Simulation summary

In3Ga3As4Bi2 in P3m1 was studied in vdW-DF-cx, where its density of states within about 0.4 eV of the Fermi level equals 0.123 states/eV per atom. Mg2HgZn2S5 in R3m was studied in PET-OMat-S (machine-learned potential), where its volume equals 22.7 Å³/atom. Within LDA, CaSnN2 in I-42d is found to have a calculated smallest direct gap of 1.506 eV. In the lab, CaSnN2 (R-3m) shows a band gap of 2.3 eV (UV-vis diffuse reflectance). MgZnGeO4 in Imma was studied in SevenNet-l3i5 (machine-learned potential), where its formation energy equals -1.91 eV/atom.